DFT results

Calculations on Y3Mg3Pt2Au (space group P-62m) with DFT-r2SCAN yield an atomic volume of 21.6 Å³/atom.
With r2SCAN+rVV10, we obtain for Rb3Dy3US8 (space group R-3m) an atomic volume of 28.6 Å³/atom.
With DFT-r2SCAN, we obtain for Hf3Fe2Zn (space group P4/mmm) an atomic volume of 16.4 Å³/atom.
Calculations on Hf4Rh7Sn6 (space group Im-3m) with DFT-r2SCAN yield an atomic volume of 18.1 Å³/atom.
With DFT-r2SCAN, we obtain for ScZn2Ga (space group Cmcm) an atomic volume of 16.9 Å³/atom.
With DFT-r2SCAN, we obtain for Mg2RuZn6 (space group C2/m) an atomic volume of 16.1 Å³/atom.
With DFT-r2SCAN, we obtain for ZrMnSb2 (space group P-3m1) an atomic volume of 23.6 Å³/atom.
With r2SCAN+rVV10, we obtain for K2S5 (space group P212121) an atomic volume of 25.4 Å³/atom. In the lab, K2S5 (P212121) shows a volume of 26.66 Å³/atom (diffraction).
Calculations on C6H7BrO3 (space group P2_12_12_1) with r2SCAN+rVV10 yield an atomic volume of 9.7 Å³/atom. In the lab, C6H7BrO3 (P212121) shows a volume of 10.18 Å³/atom (200 K, diffraction).
With r2SCAN+rVV10, we obtain for Cs3Br2F (space group Cmcm) an atomic volume of 38.8 Å³/atom.
With DFT-r2SCAN, we obtain for RuCuSn4 (space group I4/mcm) an atomic volume of 20.2 Å³/atom.
With r2SCAN+rVV10, we obtain for Ba2BiMnS5 (space group Cmc21) an atomic volume of 26.4 Å³/atom.